Computed values

According to GW (G0W0 from r²SCAN), GaAl₃N₄ (P4̄3m, no. 215) has a calculated minimum direct band gap of 5.31 eV, a renormalisation factor Z at the valence-band maximum of 0.79, a quasiparticle weight at the conduction band minimum of 0.84, a calculated band gap in the presence of spin-orbit coupling of 5.29 eV and a calculated minimum direct band gap with spin-orbit coupling of 5.29 eV. Experimentally, Al0.75Ga0.25N (alloy, wurtzite, P63mc) has a band gap of 5.25 eV (film, 300 K, deep-UV photoluminescence). Experimentally, GaAl3N4 (alloy, P63mc) has a band gap of 5.2 eV (film, doped, 295 K, photoluminescence).

According to r2SCAN, Lu₃Pd₂Ga₉ (Immm, no. 71) has a g(E_F) of 0.16 per eV per atom.

At the r2SCAN level, YCu₄In₈ (I4/mmm, no. 139) shows a perceptual lightness L* of 90, a CIELAB a* (+ red, − green) of 0.00, a color parameter b* of 0.00 and a C*_ab of 1.

According to r2SCAN, CaYPd₄Sn₂ (P6̄m2, no. 187) has a mean atomic volume of 20.4 Å³/atom.

At the r2SCAN level, Gd2WO6 (P212121) shows a band gap pressure coefficient of 2.9 meV/GPa, a calculated ∂E_g/∂(ln V) of -0.41 eV, a calculated dE_g^dir/d ln V of -0.16 eV, a logarithmic derivative of the magnetic moment with respect to volume of 0.02 and a bulk modulus of elasticity of 142 GPa.

According to r²SCAN shifted to the HSE06 gap, LiCu₂PdCl₆ (P1, no. 1) has a 589 nm refractive index for polarization 44° off the c-axis of 1.53, an index of refraction at 30° to the b-axis for a wavelength of 589 nm of 2.60 and a real part of the refractive index at 589 nm with the electric field 19° off the a axis of 2.84.

At the HSE06 level, RbK₂AcF₆ (C2/m, no. 12) shows a calculated minimum direct band gap of 7.40 eV, a calculated band gap in the presence of spin-orbit coupling of 7.17 eV and a calculated minimum direct band gap with spin-orbit coupling of 7.17 eV.

According to r2SCAN, La₄In (I4/m, no. 87) has a mean net atomic charge of La from Bader analysis of 0.39 e and a mean net atomic charge of In from Bader analysis of -1.57 e.

At the r²SCAN+rVV10 level, Sr₂In₂Bi₂P (C2/m, no. 12) shows a calculated electronic band gap of 0.00 eV.

At the r²SCAN+rVV10 level, C₆H₅ClN₄ (P2₁/c, no. 14) shows a Cl 3p electron count per atom (filled states) of 5.0 and a Cl 3p-band center vs. VBM (occupied states) of -3.06 eV.

According to HSE06, barium closo-dodecaborate (BaB₁₂H₁₂) (P31c, no. 159) has a calculated electronic band gap of 6.96 eV.

At the r2SCAN level, K7CaY2B15O30 (R32) shows an electronic band gap at the r2SCAN level without SOC of 5.02 eV.

According to r²SCAN+U+rVV10, K₃Mn₂Cl₉ (C2/c, no. 15) has a mean net atomic charge of K from Bader analysis of 0.89 e, a mean net atomic charge of Mn from Bader analysis of 1.59 e and a mean net atomic charge of Cl from Bader analysis of -0.65 e.

According to r²SCAN+rVV10, Zn₃PCl₃ (Pm, no. 6) has an electron effective mass for density of states calculations of 0.31 m_0, a conduction band effective density of states N_c at 300 K of 4.4e+18 per cm³, an energy difference between the first and second conduction bands of 0.62 eV, an effective mass of holes of 0.47 m_0, a DOS effective mass m*_DOS (holes) of 1.0 m_0 and an effective valence band density of states (300 K) of 2.7e+19 per cm³.

At the r2SCAN level, K5Pb2F13 (C2/m) shows a main component V_zz of the EFG tensor at Pb of 10.2 ×10²¹ V/m² and a lead electric field gradient (EFG) asymmetry parameter of 0.49.

At the r2SCAN level, TlVO₂(TeO₃) (Pna2₁, no. 33) shows an E(VB) − E(VB−1) of 0.00 eV.

At the r²SCAN+rVV10 level, Sr₂ZnP₂ (Cmc2₁, no. 36) shows an E(VB) − E(VB−1) of 0.14 eV.

At the r2SCAN level, Ni₄As₃Se₅ (R3, no. 146) shows a mean net atomic charge of Ni from Bader analysis of 0.37 e, a mean net atomic charge of As from Bader analysis of 0.09 e and a mean net atomic charge of Se from Bader analysis of -0.35 e.

According to r²SCAN+rVV10, CsBiP₂S₆ (P2₁, no. 4) has a closest P–S contact distance of 1.97 Å, a closest Bi–S contact distance of 2.76 Å and a closest Cs–S contact distance of 3.39 Å.

At the r²SCAN + spin-orbit coupling level, tetragonal CsAuBr₃ perovskite shows a VB spin splitting of 0.00 meV, a valence-band spin-splitting strength α_v of 0.00 eV Å, an energy separation of the spin-split conduction bands of 0.00 meV and a CB spin-splitting coefficient α of 0.00 eV Å.

According to r2SCAN, Na4UO2(CO3)3 (P-3c1) has an electronic band gap at the r2SCAN level without SOC of 2.61 eV.

According to r2SCAN, CaGdPd₄In₂ (P6̄m2, no. 187) has a Ca 3d projected DOS at the Fermi level (states/eV per Ca atom) of 0.32, a Gd 5d projected DOS at the Fermi level (states/eV per Gd atom) of 0.74, a Gd 4f projected DOS at the Fermi level (states/eV per Gd atom) of 0.033, a Pd 4d projected DOS at the Fermi level (states/eV per Pd atom) of 0.18, an In 5s projected DOS at the Fermi level (states/eV per In atom) of 0.059 and an In 5p projected DOS at the Fermi level (states/eV per In atom) of 0.71.

At the r2SCAN level, La₆CoPdPt₂ (R3, no. 146) shows a perceptual lightness L* of 78, a CIELAB a* (+ red, − green) of 1, a color parameter b* of 2 and a C*_ab of 2.

At the r2SCAN level, ScMnRu₂ (P4/mmm, no. 123) shows a volume-normalised absorption cross-section of a small spherical particle in water over 400–700 nm of 14 μm²/μm³ and a volume-normalised absorption cross-section of a small spherical particle in water over 700–1350 nm of 5.2 μm²/μm³.

At the r2SCAN level, Y₂AsSe (I4₁/amd, no. 141) shows a ρλ product along the least favorable axis of 22.0 ×10⁻¹⁶ Ω m².

According to r2SCAN, GdNi₂Sn₂ (P4/nmm, no. 129) has a Sn 5s electron count per atom (filled states) of 1.4, a centre of gravity of the occupied Sn 5s states with respect to the Fermi energy of -7.96 eV, a Sn 5p electron count per atom (filled states) of 3.0 and a centre of gravity of the occupied Sn 5p states with respect to the Fermi energy of -3.21 eV.

According to r2SCAN, LaIrCuGa₂ (P4/nmm, no. 129) has a La 5d projected DOS at the Fermi level (states/eV per La atom) of 0.69, a La 4f projected DOS at the Fermi level (states/eV per La atom) of 0.087, an Ir 5d projected DOS at the Fermi level (states/eV per Ir atom) of 0.26, a Cu 3d projected DOS at the Fermi level (states/eV per Cu atom) of 0.13, a Ga 4s projected DOS at the Fermi level (states/eV per Ga atom) of 0.054 and a Ga 4p projected DOS at the Fermi level (states/eV per Ga atom) of 0.48.

At the r2SCAN level, Ag₂ZnSn (P4/mmm, no. 123) shows a wavelength of the dip in R(λ) of 550 nm and a reflectivity at the bottom of the spectral dip of 67 %.

According to r2SCAN, Mg₃CoPd₂In₃ (P6̄2m, no. 189) has a mean atomic volume of 18.1 Å³/atom.

At the r2SCAN level, VW₂ (Fmmm, no. 69) shows a mean net atomic charge of V from Bader analysis of 0.66 e and a mean net atomic charge of W from Bader analysis of -0.33 e.

At the r2SCAN level, SrRh₂SnBi (P4/nmm, no. 129) shows a R(450 nm) of 46 %, a R(550 nm) of 51 %, a R(633 nm) of 52 % and a R(650 nm) of 52 %.

At the r2SCAN level, Zr₂PdCu (P4/mmm, no. 123) shows an interband imaginary permittivity ε″ at 3 eV of 6.7 and an interband imaginary permittivity ε″ at 5 eV of 10.